Simulation summary

| formula | space group | case | theory | remark | result | experiment |
|---|---|---|---|---|---|---|
| W₃ZrS₇Se | - | 2D sheet | r²SCAN | - | DOS within ~0.2 eV of EF 0.434 states/eV per atom | - |
| MnFe₄Ni₃ | Pmm2, No. 25 | - | HSEsol | doubtful: the cell isn't fully relaxed | DOS within ~0.2 eV of EF 0.260 states/eV per atom; spin polarization around the Fermi energy -4.31 %; max. atomic spin moment ms 3.861 Bohr magnetons | - |
| MoAl₂ | P6₄22, No. 181 | - | mBEEF | - | DOS within ~0.2 eV of EF 0.725 states/eV per atom | - |
| MgFePd6 | P4/mmm | -2% biaxial strain in the (001) plane | GGA-PBEsol | - | DOS within ~0.2 eV of EF 0.885 states/eV per atom; spin polarization around the Fermi energy -7.84 %; max. atomic spin moment ms 3.159 Bohr magnetons; magnetocrystalline anisotropy energy (positive for an easy axis) 0.023 meV atom⁻¹; MAE density (easy axis if positive) 0.260 MJ/m³; orbital moment of the most magnetic element 0.058 Bohr magnetons | - |
| In3GaTe4 | Pmmm | -0.8% uniaxial strain along [010] | r²SCAN | - | DOS within ~0.2 eV of EF 0.419 states/eV per atom; E_strain 0.292 meV atom⁻¹; σ_uniaxial (tensile > 0) -0.574 GPa | - |
| WC (tungsten carbide) | P6₃/mmc, No. 194 | - | HSE | - | DOS within ~0.2 eV of EF 0.209 states/eV per atom; E − E(WC-type) 263.6 meV atom⁻¹ | - |
| 1T-niobium diselenide | - | - | GFN1-xTB (tight binding) | - | DOS within ~0.2 eV of EF 1.212 states/eV per atom; avg. Fermi velocity vF 2.055 10⁵ m/s | - |
| Cu₂CrGeSe₄ | I-42m, No. 121 | (001) in-plane biaxial strain of +3%, no out-of-plane cell relaxation | r²SCAN | - | DOS within ~0.2 eV of EF 0.305 states/eV per atom; spin polarization around the Fermi energy 97.51 %; max. atomic spin moment ms 3.786 Bohr magnetons | - |
| YRuIr | Imma, No. 74 | - | optB88-vdW | - | DOS within ~0.2 eV of EF 0.966 states/eV per atom | - |
| delta-Ni₂Al₃ | P-3m1, No. 164 | - | HSE | - | DOS within ~0.2 eV of EF 0.205 states/eV per atom; Hill shear modulus 97.59 GPa; Hill-averaged Young's modulus 238.4 GPa; elastic modulus C11 265.5 GPa; elastic modulus C12 88.14 GPa; elastic modulus C13 67.60 GPa | Young's modulus 229 GPa (nanoindentation) |
| Sc₂Ti₃N₄ | P-3m1, No. 164 | (0001) biaxial strain, ε = +1% | r²SCAN | - | DOS within ~0.2 eV of EF 0.411 states/eV per atom; E_strain 3.129 meV atom⁻¹; average in-plane stress (tensile positive) 4.819 GPa | - |
| MnPt₄Pd₃ | I4/mmm, No. 139 | - | DFT-LDA | - | DOS within ~0.2 eV of EF 1.293 states/eV per atom; spin polarization around the Fermi energy 16.66 %; max. atomic spin moment ms 3.532 Bohr magnetons | - |
| Mg₅Pd₄Pt | P4/mmm, No. 123 | - | N12-SX | doubtful | DOS within ~0.2 eV of EF 0.209 states/eV per atom | - |
| ZrTiVTe₆ | Cm, No. 8 | - | r2SCAN+D3(BJ) | not the ground state | DOS within ~0.2 eV of EF 0.374 states/eV per atom; spin polarization around the Fermi energy 43.38 %; max. atomic spin moment ms 1.860 Bohr magnetons | - |
| LiRhSi2 | P4/nmm | - | r2SCAN+SOC | - | DOS within ~0.2 eV of EF 0.254 states/eV per atom | - |
| InGeSb | Cm, No. 8 | - | HSE | - | DOS within ~0.2 eV of EF 0.332 states/eV per atom | - |
| Ag₄CuNiSn₂ | Pm, No. 6 | - | BLYP | doubtful: it relaxed to a cell whose proportions differ from the given one's by over 8% | DOS within ~0.2 eV of EF 0.394 states/eV per atom | - |
| PtRh₃Al₄ | Im-3m, No. 229 | - | HSE | - | DOS within ~0.2 eV of EF 0.381 states/eV per atom | - |
| Sc₄RuCo | P4/mmm, No. 123 | (001) biaxial strain, ε = +0.5% | GGA-PBEsol | - | DOS within ~0.2 eV of EF 0.718 states/eV per atom; spin polarization around the Fermi energy -2.23 %; max. atomic spin moment ms 0.692 Bohr magnetons; E_strain 0.533 meV atom⁻¹; average in-plane stress (tensile positive) 0.885 GPa | - |
| TiNbSb | P4/nmm, No. 129 | - | vdW-DF3-opt1 | - | DOS within ~0.2 eV of EF 0.610 states/eV per atom | - |
| Pt₃Ag₅ | Cmmm, No. 65 | - | WC | doubtful | DOS within ~0.2 eV of EF 0.419 states/eV per atom | - |
| Rh2CoGe | I4/mmm | - | GGA-PBEsol | - | DOS within ~0.2 eV of EF 1.002 states/eV per atom; avg. Fermi velocity vF 2.671 10⁵ m/s; spin polarization around the Fermi energy -41.25 %; Hill shear modulus 87.00 GPa; Hill-averaged Young's modulus 232.4 GPa; elastic modulus C11 311.5 GPa | - |
| Ti₃CrC₄ | Cmmm, No. 65 | - | r²SCAN | - | DOS within ~0.2 eV of EF 0.252 states/eV per atom; spin polarization around the Fermi energy 46.81 %; max. atomic spin moment ms 2.021 Bohr magnetons | - |
| Cs₂NaTiCl₆ | Fm-3m, No. 225 | - | SOGGA11 | doubtful: the average over energy may be far from the value at the Fermi level itself, and can even change the other way | DOS within ~0.2 eV of EF 0.828 states/eV per atom | - |
| Ta₂Co₂Ag | P4/mbm, No. 127 | - | DFT-LDA | - | DOS within ~0.2 eV of EF 0.804 states/eV per atom | - |
| Nb₂N (diniobium nitride) | I4₁/amd, No. 141 | - | GGA-PBEsol | - | DOS within ~0.2 eV of EF 0.537 states/eV per atom | - |
| CuCl₂ (copper(II) chloride) | - | 2D sheet, +1.2% in-plane uniaxial strain perpendicular to the shortest lattice vector | GGA-PBEsol | doubtful: a missing or small moment may come from starting with too little spin, or none | DOS within ~0.2 eV of EF 1.053 states/eV per atom | - |
| Ni₃RhPt₄ | I4/mmm, No. 139 | - | r²SCAN | - | DOS within ~0.2 eV of EF 1.077 states/eV per atom; spin polarization around the Fermi energy -50.27 %; max. atomic spin moment ms 0.988 Bohr magnetons | - |
| W₆NiGa | Pm-3, No. 200 | (110) biaxial strain, ε = +2.4% | HSE | - | DOS within ~0.2 eV of EF 0.326 states/eV per atom | - |
| Zr2MoGa2 | P4/mbm | - | mBEEF | - | DOS within ~0.2 eV of EF 0.601 states/eV per atom | - |
| Y3Zn2Ga | P-3m1 | +1.6% biaxial strain in the (0001) plane | r²SCAN | - | DOS within ~0.2 eV of EF 0.736 states/eV per atom; E_strain 5.614 meV atom⁻¹; average in-plane stress (tensile positive) 2.419 GPa | - |
| MoCo5Si4 | P4/mmm | on the lattice of MoRu5Si4 | PBEsol+SOC | - | DOS within ~0.2 eV of EF 0.589 states/eV per atom; max. atomic spin moment ms 0.798 Bohr magnetons; max. abs. orbital moment on a single atom 0.027 Bohr magnetons | - |